Calculated properties

formula	space group	case	functional	remark	WF [eV]	experiment
(0001)-oriented rhombohedral Mo₃W surface	No. 166	3.6 Å thin film	DFT (PBE)	-	4.14	-
CsVAs2Te7	C2	(100) surface, 15.9 Å film	AM05	-	4.43	-
hexagonal niobium diselenide	No. 194	ultrathin sheet, 1L	r2SCAN+rVV10	-	5.74	NbSe2 (P63/mmc): work function 5.9 eV
(010)-oriented orthorhombic molybdenum diphosphide surface	No. 36	5.6 Å thin film	DFT (PBE)	-	4.91	-
(100)-oriented tetragonal Al₄AuCu surface	No. 97	9.2 Å thin film	DFT (PBE)	-	4.16	-
(10-11)-oriented rhombohedral AgAl surface	No. 166	7.7 Å thin film	PW91	-	3.89	-
(001)-oriented orthorhombic MoTa₂ surface	No. 69	20.4 Å thin film	DFT (PBE)	-	4.68	-
(100)-oriented monoclinic GeNi₂Si surface	No. 4	14.0 Å thin film	r2SCAN+rVV10	-	4.74	-
(11-20)-oriented NiAs-type chromium antimonide surface	-	6.0 Å thin film	DFT (PBE)	-	4.46	-
(10-11)-oriented rhombohedral AgAl₄ surface	No. 166	7.5 Å thin film	DFT (PBEsol)	-	4.32	-
(001)-oriented orthorhombic dicalcium stannide surface	No. 62	14.4 Å thin film	rev-vdW-DF2	-	3.35	-
(10-10)-oriented trigonal N₃TiZr₂ surface	No. 164	8.2 Å thin film	DFT (PBE)	-	3.05	-
trigonal C₃PbSi₃Sn	No. 156	ultrathin sheet, 1L	PW91	doubtful	4.12	-
(10-10)-oriented hexagonal dihafnium sulfide surface	No. 194	11.6 Å thin film	DFT (PBE)	-	3.90	-
PdNiGe2	Pmn21	(100) surface, 7.0 Å film	DFT (PBEsol)	-	4.62	-
MoGeSi	I4mm	(110) surface, 9.3 Å film	DFT (PBE)	-	4.24	-
(001)-oriented MnP-type rhodium germanide surface	-	6.5 Å thin film	DFT (r2SCAN)	-	4.74	-
(100)-oriented C54 titanium digermanide surface	No. 70	3.8 Å thin film	optB88-vdW	-	3.98	-
(110)-oriented tetragonal CHfN₂Ti₂ surface	No. 139	6.6 Å thin film	DFT (r2SCAN)	-	2.95	-
GaSeTeTl	-	ultrathin sheet	DFT (PBE)	doubtful	4.70	-
(001)-oriented tetragonal GeNiPd surface	No. 129	12.6 Å thin film	WC	-	4.34	-
1T-PtSe2	P-3m1	sheet, 3 layers	DFT (PBE)	-	4.65	-
(100)-oriented Th2S3-type titanium(III) oxide surface	-	7.8 Å thin film	DFT-LDA	-	5.06	Ti2O3 (R-3c): work function 3.9 eV (single crystal, (10-12) face, UHV cleaved)
WSSe	-	Bi substituting for S in a sheet, 1 in 12	PW91	doubtful	5.35	-